Computed values

Crystal & Space group & System & Theory & Remark & Result & experiment \\
\hline
Ti8CaSr7O24 & Pm-3m, No. 221 & biaxially strained by +1% in the (111) plane & DFT (PBE) & - & V/N 12 Å³/atom & - \\
CuNd2S4 & I4/mmm, No. 139 & - & DFT (PBEsol) & - & heat of formation -1.5 eV atom⁻¹ & - \\
hexagonal CsMgCl3 & P63/mmc & +1% biaxial strain in the (0001) plane, other dimensions held & DFT (PBE) & - & harmonic average of the effective mass of holes over crystal directions 2.466 m₀; energy relative to the unstrained structure 0.298 meV per atom; average of the two in-plane principal stresses (tension taken as positive) 0.286 GPa & - \\
magnesium silicon arsenide & Pna21, No. 33 & - & SevenNet-l3i5 (machine-learned potential) & - & heat of formation -0.3 eV atom⁻¹ & - \\
marshite (copper iodide) & - & biaxially strained by +2% in the (111) plane & GFN1-xTB (tight binding) & - & V/N 30 Å³/atom & unstrained CuI (F-43m): volume 27.74 Å³/atom (diffraction) \\
SnSiO4 & P-3m1 & - & SevenNet-0 (machine-learned potential) & - & V/N 22 Å³/atom & - \\
lanthanum dititanate & Fd-3m, No. 227 & at the lattice parameters of La2Zr2O7 & DFT (PBEsol) & - & electron band mass 0.98 m₀ & - \\
Ba2AsVO6 & Pm, No. 6 & at the lattice parameters of Ba2SbVO6 & DFT (PBEsol) & doubtful: the k-mesh, or the interpolation on it, may be too coarse & largest atomic spin magnetic moment 0.396 μ_B & - \\